Simulation summary

When CuTe (Pmmn) is measured, the formation enthalpy is -6 kcal/mol, or -0.13 eV/atom (298 K). r2SCAN+rVV10 gives CuTe (space group Cmcm) a formation energy of -0.06 eV per atom.
PBEsol gives AlB2-type LuB2 (space group P6/mmm, hexagonal) an electrical resistivity of a square nanowire 8 nm wide at 300 K of 19.7 micro-ohm cm.
a learned potential, at 300 K with vibrations, on a structure that the potential relaxed and DFT didn't predicts that Zr5Ir3N (space group P6_3/mcm, hexagonal) has a V(300 K) from an ML potential including phonons of 17.00 Å3/atom.
Experimentally, Nb3Pt (Pm-3n) has a volume of 16.96 Å³/atom (diffraction). r2SCAN gives Nb3Pt (space group Cm, monoclinic) a mean atomic volume of 17.3 Å3/atom.
PBEsol predicts that PbBi (space group P4/mmm, tetragonal) has a mean atomic volume of 30.4 Å3/atom.
r2SCAN+U predicts that Mn2FeSbO6 (space group R3) has a calculated electronic band gap of 1.67 eV.
r2SCAN+rVV10 gives CsSnI2Cl (space group Pnma, orthorhombic) a larger of the average electron and hole effective masses of 1.49 m_0.
r2SCAN predicts that AgSnP2Se6 (space group C2, monoclinic) has a photon-energy span of the optically clear window above the lowest-lying plasmon mode of 0.07 eV, a photon-energy span of the hyperbolic band of 0.08 eV, a CIELAB chroma C*_ab of 2, a lightness L* of 64, an a* (redness/greenness) of 0.00 and a CIELAB b* of 2.